DFT results

[HSE06] Pb3CdSe4 [C2/m], -0.75% biaxial strain in the (010) plane (remark: doubtful: the k-points may have missed a band edge, or a crossing of bands): calculated energy gap = 1.28 eV
[HISS+SOC] ZnCd2Te3 [Cmc21]: calculated energy gap = 1.78 eV
[HSE06+D3] Si2SeS3 [P2_1]: calculated energy gap = 4.02 eV
[DD-r2SCANH] Ca3AsBr3 [Pm-3m]: calculated energy gap = 3.13 eV
[DD-r2SCANH] Te3SeO8 [Pm]: calculated energy gap = 5.46 eV
[r2SCAN] ScSnIO6 [P312], +1.2% biaxial strain in the (0001) plane: calculated energy gap = 1.51 eV
[HSE06] K2SrO2 [P-3m1]: calculated energy gap = 1.43 eV
[optB88-vdW] Ta6O [C2/m], +2.4% biaxial strain in the (001) plane, other dimensions held: calculated energy gap = 0.00 eV
[DD-RSH-CAM] chalcopyrite CdSnP2 [I-42d]: calculated energy gap = 1.12 eV; vs experiment: band gap = 1.17 eV
[HSEsol] Ir2AlGa [Fm-3m]: calculated energy gap = 0.00 eV
[HSE06] Sr4TeS3 [Pm-3m]: calculated energy gap = 3.09 eV
[HSE06] PbSi2Ge3 [P3m1], on the lattice of SnSi2Ge3: calculated energy gap = 0.00 eV
[HSE06] Zn2GaAl2 [I4/mmm]: calculated energy gap = 0.00 eV
[PBEsol+SOC] MnSeTe [P3m1]: calculated energy gap = 0.00 eV
[HISS] LiAg3O2 [Amm2]: calculated energy gap = 1.00 eV
[HSE06] FeIr3 [I4/mmm]: calculated energy gap = 0.00 eV
[HSE06] Pt2InZn [Pmmm]: calculated energy gap = 0.00 eV
[HSE06+D3] BeAt2 [C2/c]: calculated energy gap = 4.24 eV
[HISS+SOC] Y2SnN2 [I4/mmm]: calculated energy gap = 0.00 eV
[HISS] TaSe2 [R-3m], +3% biaxial strain in the (0001) plane: calculated energy gap = 0.00 eV; vs experiment: unstrained TaSe2 (phase not stated): band gap = 0 eV (a metal, no gap)
[GLLB-SC] hexagonal ZnTe [P6_3mc], +0.75% uniaxial strain along [11-20]: calculated energy gap = 1.95 eV; vs experiment: ZnTe (P63mc): band gap = 2.3 eV (nanostructure, micro-photoluminescence of single nanowires at room temperature)
[PBEsol] Ta2W4Mo [R-3m], +0.8% uniaxial strain along [0001]: calculated energy gap = 0.00 eV
[HISS] MoMnAl [I4mm]: calculated energy gap = 0.00 eV
[PBEsol] AlGa2B2P5 [Imm2]: calculated energy gap = 0.25 eV
[r2SCAN+rVV10] TiTeSe2S2 [P-1] (remark: doubtful: the gap is so narrow that the bands may be crossed or inverted): calculated energy gap = 0.08 eV
[LDA] zircon-type ScVO4 [I41/amd]: calculated energy gap = 2.51 eV; vs experiment: optical gap = 3.49 eV (77 K, lowest band of the luminescence excitation spectrum)
[DD-r2SCANH] WSCl4 [P-1]: calculated energy gap = 3.71 eV
[HSE06] TiRuTe [F-43m]: calculated energy gap = 1.69 eV
[HSE06] AlGa2NAs2 [Imm2], +2.25% uniaxial strain along [100], other dimensions held: calculated energy gap = 0.41 eV
[HSE06] PtTe5 [P2/m], +1.12% shear strain between [010] and [100]: calculated energy gap = 0.00 eV
[MS-B86bl] Ga4AlP2Sb3 [Cm]: calculated energy gap = 0.63 eV
[HSE06] Mg2Y2Cu2AsP3 [Cm]: calculated energy gap = 0.88 eV